Computed values

1. Sc3Ga2Al2N7 (R3m), +1.2% uniaxial strain along [11-20]: HSE06 hybrid DFT mean transverse strain ε_trans -0.253 %
2. Sn6Ge5Pb (P3m1, no. 156): vdW-DF-cx DOS near E_F (about ±0.4 eV) 0.223 states/eV per atom
3. Ga3AlSe3S (P3m1, no. 156), at 1.5 GPa: HSE06+D3(BJ) strong-absorption edge at α = 10 × 10⁴ cm⁻¹ 3.609 eV, spectral reflectance at 589 nm 22.33 %, refractive index at a wavelength of 589 nm 2.792, absorption index k at 589 nm 0.000, refractive index at a wavelength of 193 nm 2.464, absorption index k at 193 nm 2.407
4. Zr4Ir4FeCoNi2Al4 (I-42m, no. 121): DFT-LDA DOS near E_F (about ±0.4 eV) 0.583 states/eV per atom, spin polarization near the Fermi level 8.96 %, largest single-site spin moment (m_max) 0.642 μ_B
5. Heusler TiCo2Al (Fm-3m), +3% uniaxial strain along [001]: DFT-LDA DOS near E_F (about ±0.2 eV) 0.792 states/eV per atom, average Fermi velocity 2.560 10⁵ m/s, largest single-site spin moment (m_max) 0.000 μ_B; vs lab value: unstrained TiCo2Al (Fm-3m): ordered moment 0.35 μB (for Co)
6. Lu2CN2O2 (P-3m1): MACE-MPA-0 (machine-learned potential) K_0 151 GPa
7. KFeO6Br (P312), at 5 GPa: DFT (PBEsol) largest single-site spin moment (m_max) 1.618 μ_B
8. YTaO4 (Cmc21), +3% uniaxial strain along [001]: r2SCAN meta-GGA electron band mass 1.49 mₑ
9. InBiTa2O8 (I-4): GAM (remark: doubtful) electron band mass 0.97 mₑ
10. B5N4P (Imm2, no. 44): HSE06 hybrid DFT computed smallest direct gap 1.419 eV
11. Y8ON (C2), +3% biaxial strain in the (010) plane, other dimensions held: AM05 DOS near E_F (about ±0.2 eV) 1.494 states/eV per atom
12. Ca2TiBiSe6 (R-3, no. 148): r2SCAN meta-GGA (remark: doubtful: the average over energy may be far from the value at the Fermi level itself, and can even change the other way) DOS near E_F (about ±0.2 eV) 0.603 states/eV per atom
13. Cs3K2AuBi2 (R-3m, no. 166), +1.8% shear strain between [0001] and [11-20]: r2SCAN meta-GGA computed smallest direct gap 1.256 eV
14. Ba4SnH10 (I4/m): PET-MAD-S 1.6 (machine-learned potential) C44 22.76 GPa, polycrystalline Poisson's ratio ν (Hill average) 0.205, longitudinal sound speed in the polycrystalline material 3.726 km/s, S-wave velocity of the polycrystalline material 2.270 km/s, θ_D from elastic constants 280.7 K
15. C10H2I2O2S2 (C2/c): r2SCAN+D3(BJ) crystal density 2.724 g cm⁻³, ⟨d_NN⟩ 1.393 Å, unit cell dimension a 22.86 Å, b lattice parameter 5.710 Å, unit-cell parameter c 18.27 Å, conventional unit-cell parameter β 105.1 °
16. WAs2 (C2/m, no. 12): r2SCAN meta-GGA cell volume per atom 17.0 Å3/atom
17. ScYSe3 (P2_1/m, no. 11), on the lattice of ScBiSe3: SevenNet-l3i5 (machine-learned potential) Hill shear modulus 16.68 GPa, E_Hill 42.10 GPa, polycrystalline Poisson's ratio ν (Hill average) 0.262, longitudinal sound speed in the polycrystalline material 3.493 km/s, S-wave velocity of the polycrystalline material 1.984 km/s, θ_D from elastic constants 213.6 K
18. SrRhHgGa2 (P4/mmm, no. 123), on the lattice of SrCoHgGa2: DFT (PBEsol) DOS near E_F (about ±0.2 eV) 0.484 states/eV per atom
19. Sc2AsPO6 (R3m, no. 160): DD-RSH-CAM computed smallest direct gap 6.315 eV
20. Pb3Mg2S5 (I4/mmm, no. 139): r2SCAN+rVV10 computed smallest direct gap 0.946 eV
21. Li2Lu2Pd2PbSi (R3m): mTASK electron band mass 0.34 mₑ
22. LuSF (R-3m, no. 166), +1.12% shear strain between [0001] and [11-20]: r2SCAN meta-GGA (remark: without LO-TO splitting) highest optical phonon frequency at Γ 473 cm-1
23. W2Se3Te (P3m1, no. 156): r2SCAN+rVV10 crystal density 9.245 g cm⁻³, ⟨d_NN⟩ 2.570 Å, unit cell dimension a 3.362 Å, unit-cell parameter c 13.44 Å, ⟨d⟩ from the W site to its 6 NNs 2.584 Å
24. BiSeO (I4/mmm, no. 139): DFT (PBEsol) (remark: doubtful: the gap is so narrow that the bands may be inverted) electron band mass 0.25 mₑ
25. MgBeSi2As4 (I-4), -1% biaxial strain in the (001) plane: DFT-LDA directionally averaged hole effective mass (harmonic mean) 0.245 mₑ, strain energy 1.469 meV atom⁻¹, mean in-plane stress σ_∥ (positive = tensile) -1.118 GPa
26. Ca2MoO4 (I4/mmm): PET-MAD-S 1.6 (machine-learned potential) K_0 153 GPa
27. CdHg3Te4 (I-42m, no. 121): SevenNet-0 (machine-learned potential) formation energy from the elements -0.26 eV/atom
28. HfZrPt12In2 (I4/mmm, no. 139): HSE12s cell volume per atom 16.0 Å3/atom
29. TlI-type SnS, +1.6% uniaxial strain along [010]: HSEsol strong-absorption edge at α = 10 × 10⁴ cm⁻¹ 1.619 eV, spectral reflectance at 589 nm 47.07 %, refractive index at a wavelength of 589 nm 4.957, absorption index k at 589 nm 1.405, refractive index at a wavelength of 193 nm 1.353, absorption index k at 193 nm 2.151; vs lab value: unstrained SnS (orthorhombic): refractive index 3.6 (single crystal, infrared, extrapolated to zero wavelength, excluding lattice and free-carrier parts, infrared reflection)
30. YLu2NbO7 (Cmcm, no. 63): EV93 directionally averaged hole effective mass (harmonic mean) 2.292 mₑ
31. BaGa2Te4 (Cccm, no. 66): PET-OMat-S (machine-learned potential) lowest zone-center optical phonon frequency (negative if imaginary) 27.97 cm-1
32. Li2PtCl6 (Fm-3m): DFT-LDA cell volume per atom 21.7 Å3/atom